DFT results

Q: What does PW91 give for WC-type chromium monocarbide in P-6m2, hexagonal?
A: The calculated bandgap is 0.00 eV.

Task: estimate the r2SCAN result for HfNbSi2O8 in P2, monoclinic (uniaxial strain ε = -3.6% along [100]) (remark: doubtful: the average over energy may be far from the value at the Fermi level itself, and can even change the other way).
Answer: near-Fermi-level density of states (DOS, window half-width ≈ 0.4 eV) 0.306 states/eV per atom

Q: What does Stillinger-Weber (force field) give for Zn2SSe in P3m1, trigonal (biaxial ε∥ = +2%, (0001) plane)?
A: The strain-induced change in total energy is 6.913 meV/atom and the average in-plane stress (tensile positive) is 2.569 GPa.

Q: What does HSE06@PBE give for AlBN2 in P3m1 (at 8 GPa)?
A: The calculated bandgap is 5.49 eV.

Task: estimate the HSE06@PBE result for B-ditantalum pentoxide in C2/c, monoclinic (+2.25% shear deformation between [001] and [010]).
Answer: calculated smallest valence-to-conduction band gap at the same k-point 5.246 eV
Experiment gives unstrained Ta2O5 (Amm2) a band gap of 4.0 eV (powder, diffuse reflectance).

Task: estimate the EAM (force field) result for CuAl in P-6m2, hexagonal (remark: without LO-TO splitting).
Answer: ω_max(Γ) 305 cm-1

Q: What does PBEsol give for SnCdSe2 in R3m, rhombohedral?
A: The ρ is 5.677 g/cm³, the mean nearest-neighbour distance is 2.685 Å, the unit-cell edge length a is 4.177 Å, the cell parameter along the c axis is 22.60 Å and the mean distance d_avg of the 4 nearest atoms from the Sn site is 2.953 Å.

Task: estimate the r2SCAN result for Mo3Nb3CN5 in P4mm, tetragonal (at the lattice parameters of Ta3Nb3CN5).
Answer: near-Fermi-level density of states (DOS, window half-width ≈ 0.4 eV) 0.446 states/eV per atom

Task: estimate the r2SCAN result for rutile-type calcium dibromide (remark: without LO-TO splitting).
Answer: ω_max(Γ) 209 cm-1

Task: estimate the PET-OMat-S (machine-learned potential) result for Ni6GaAl in P4/mmm, tetragonal (biaxial ε∥ = +1.5%, (001) plane).
Answer: strain-induced change in total energy 2.867 meV/atom and average in-plane stress (tensile positive) 2.600 GPa

Q: What does PBE give for In4PN3 in P-43m, cubic?
A: The ρ is 6.007 g/cm³, the mean nearest-neighbour distance is 2.262 Å, the unit-cell edge length a is 5.279 Å and the mean distance d_avg of the 4 nearest atoms from the N site is 2.234 Å.

Q: What does PBEsol give for CrFe3Ge8 in C222, orthorhombic (remark: doubtful: it includes the strain energy of another functional's geometry)?
A: The E_f is -0.12 eV/atom.

Task: estimate the r2SCAN result for InAl3O6 in Cm.
Answer: cell volume per atom 10.5 A^3/atom

Task: estimate the r2SCAN result for MgCdHgSe3 in P3m1, trigonal (biaxial ε∥ = -0.8%, (11-20) plane).
Answer: direction-averaged hole mass mh (harmonic mean) 0.200 m_e, strain-induced change in total energy 0.926 meV/atom and average in-plane stress (tensile positive) -0.600 GPa

Q: What does PBE+rVV10L give for KCo2SbAs in I4mm, tetragonal (uniaxial strain ε = -2.25% along [001])?
A: The near-Fermi-level density of states (DOS, window half-width ≈ 0.2 eV) is 0.448 states/eV per atom.

Task: estimate the PBEsol result for Ta3Ti5Si8 in Pmm2, orthorhombic.
Answer: near-Fermi-level density of states (DOS, window half-width ≈ 0.4 eV) 0.598 states/eV per atom

Q: What does PBEsol give for a sheet of NbWS2Te2 (+1% biaxial strain in its plane) (remark: doubtful)?
A: The E_vac − EF is 4.92 eV.

Task: estimate the HSE06@PBE result for a sheet of SnZnTe2 (remark: doubtful).
Answer: EA 4.35 eV

Q: What does PBEsol give for Sc2AgCuCl8 in P-4 (+4.5% biaxial strain in the (110) plane, other dimensions held)?
A: The strain-induced change in total energy is 4.456 meV/atom and the average in-plane stress (tensile positive) is 0.652 GPa.

Q: What does PBE+D3(BJ) give for TaNbO2S2 in Cm (+0.8% biaxial strain in the (100) plane)?
A: The d_max from Ta to its first coordination shell is 2.130 Å and the εzz (z normal to the (100) plane) is -0.364 %.

Task: estimate the HSE06@PBE result for InGaN2 in Pmn2_1, orthorhombic.
Answer: calculated smallest valence-to-conduction band gap at the same k-point 1.636 eV
In the lab, In0.5Ga0.5N (alloy, wurtzite, P63mc) shows a band gap of 1.75 eV (film, 295 K, optical absorption).

Q: What does PET-OMAD-S (machine-learned potential) give for In2Sn in Fm-3m, cubic (at the lattice parameters of Mg2Sn) (remark: without LO-TO splitting)?
A: The ω_max(Γ) is 147 cm-1.

Task: estimate the r2SCAN result for cubic PbTiO3 in Pm-3m (remark: without LO-TO splitting).
Answer: ω_max(Γ) 498 cm-1
In the lab, PbTiO3 (tetragonal perovskite, P4mm) shows a highest zone-centre phonon of 626.8 cm⁻¹ (ceramic, 300 K, unpolarised Raman).

Task: estimate the optB88-vdW result for TaMoSe4 in P-6m2, hexagonal (uniaxial strain ε = +1.2% along [1-100]).
Answer: calculated bandgap 0.00 eV